DFT results

GaAlAs2 (space group P-4m2), at the lattice parameters of GaAlP2 by GW (G0W0@PBE) => calculated direct band gap 1.823 eV
HfZr2SiO8 (space group Amm2), at the lattice parameters of HfZr2TiO8 by GGA-PBE => calculated direct band gap 3.310 eV
InAlO3 (space group P63/mmc), 1.5 GPa by GGA-PBEsol => calculated direct band gap 2.654 eV
Sr2TiPbO6 (space group Fm-3m) by LAK => calculated direct band gap 2.178 eV
ideal β-cristobalite silica by GW (G0W0@PBE) => calculated direct band gap 8.520 eV; vs observed: SiO2 (P42/mnm): optical gap = 8.75 eV (single crystal, 290 K, optical absorption threshold)
TlGaS2 (space group P-6m2) by HSE03 => calculated direct band gap 0.860 eV; vs observed: TlGaS2 (monoclinic, C2/c): smallest direct gap = 2.62 eV (single crystal, low temperature, exciton peak plus estimated exciton binding energy, exciton absorption)
SnGeN2 (space group Ima2), (010) in-plane biaxial strain of -3% by PBE0@PBE => calculated direct band gap 2.526 eV
bismuth oxyselenide (space group I4/mmm) by HSE06@PBE => calculated direct band gap 2.235 eV